rock-salt InN (Fm-3m) was studied in PBEsol (remark: doubtful), where its DOS near E_F (about ±0.4 eV) equals 0.044 states/eV per atom.
The (010) surface of InSn (Cmme) (4.6 Å film) was studied in r²SCAN, where its surface energy equals 0.4 J m-2.
As on the Se site (next to 3 Cd and 3 Sn) in SnCd₂Se₂Te (P3m1) (site fraction 1/8) was studied in PBEsol+D3 (remark: doubtful: it includes the strain energy of another functional's geometry), where its substitution energy E_sub equals 0.8 eV.
Ge₂BiSb₃Te₈ (Cm) was studied in optB88-vdW (remark: doubtful: it includes the strain energy of another functional's geometry), where its formation energy equals 0.0 eV/atom.
Within PBEsol, ordered LiBa₀.₅Sr₀.₅H₃ (P4/mmm) is found to have a lattice parameter a of 3.856 angstrom and a cell length c of 7.731 angstrom.
A (112̄0) slab of anti-CdI2-type Ta₂C (film thickness 7.7 Å) was studied in LDA (remark: doubtful: it includes the strain energy of another functional's geometry), where its surface energy equals 3.9 J m-2.
Within PET-OMat-S (machine-learned potential), a vanadium substitutional (11-fold site) in omega-phase Ti (site fraction 1/36) is found to have a substitution energy E_sub of 0.3 eV.
Within PBEsol, Mg₃Cu₅ (C222) is found to have a DOS near E_F (about ±0.4 eV) of 0.295 states/eV per atom.
Within SevenNet-l3i5+D3(BJ) (machine-learned potential), a neutral Hg vacancy defect (next to 3 S and 1 Se) in Hg₂Zn₄S₅Se (Cm) (vs. pure elements, 36 atoms/cell) is found to have a formation energy of 1.8 eV.
A (101) slab of fct FePt (film thickness 8.7 Å) was studied in PBEsol, where its DOS near E_F (about ±0.2 eV) equals 0.927 states/eV per atom, its spin polarization near E_F equals -54.75 % and its largest atomic spin magnetic moment equals 3.001 μB.
Within PBE, Mg2AsI (P3m1) (under -0.75% of biaxial strain in the (0001) plane (on the ordered crystal's own axes)) is found to have a calculated maximum bandgap in the neighbourhood of the Fermi energy of 0.756 eV and a calculated energy of the lowest unoccupied state relative to the highest occupied state of 0.756 eV.
CsNiCl3-type CsCdBr₃ was studied in PBE, where its formation energy equals -1.5 eV/atom. When CsCdBr3 (P63/mmc) is measured, the formation enthalpy is -743 kJ/mol (powder, 298.1 K, solution calorimetry).
Within PBE, Al₆As₂PSb₃ (P31m) is found to have a cell volume per atom of 26 Å3/atom.
La2NiSnO6 (P21/c) was studied in PBE, where its Voigt–Reuss–Hill shear modulus equals 56.42 GPa, its E_Hill equals 149.2 GPa, its largest atomic spin magnetic moment equals 1.553 μB, its Hill-averaged Poisson ratio equals 0.322, its v_L (polycrystal) equals 5.582 km s⁻¹ and its speed of sound (shear waves, polycrystal) equals 2.860 km s⁻¹.
Within PBE, the (110) surface of NbBi (I41md) (5.5 Å film) is found to have a surface energy of 0.3 J m-2.
Within vdW-DF-cx, monoclinic MoTe₂ is found to have a DOS near E_F (about ±0.4 eV) of 0.361 states/eV per atom.